Simulation summary

* IrSF (space group P3m1), at 4 GPa: r2SCAN+D3(BJ) V/N 14 Å³/atom
* MgZn2WP4 (space group I-42m): SOGGA11 V/N 22 Å³/atom
* TiTaZnC (space group R3m): r2SCAN V/N 14 Å³/atom
* YScF6 (space group Fm-3m): HSE06 V/N 18 Å³/atom
* AlB2-type ScB2 (space group P6/mmm), -1.6% biaxial strain in the (0001) plane: LDA V/N 9 Å³/atom [experimental value: unstrained ScB2 (P6/mmm): volume = 10.08 Å³/atom (diffraction)]
* Nb4Se3S (space group P-6m2): PBEsol V/N 17 Å³/atom
* CaCu2SiS4 (space group I-42m): r2SCAN V/N 20 Å³/atom
* Ba3Mg5Ge4 (space group P-43m): PBEsol V/N 29 Å³/atom
* Al3NPAs (space group Imm2), at 2.5 GPa: r2SCAN V/N 17 Å³/atom
* RuSbAs (space group Pmn21): HSE12 V/N 19 Å³/atom
* CuGaCl4 (space group I-4), -2% biaxial strain in the (001) plane: PBEsol V/N 25 Å³/atom [experimental value: unstrained CuGaCl4 (P-42c): volume = 24.90 Å³/atom (288 K, diffraction)]
* full-Heusler Co2FeAl, uniaxial strain ∥ [001]: -2.4%: r2SCAN V/N 11 Å³/atom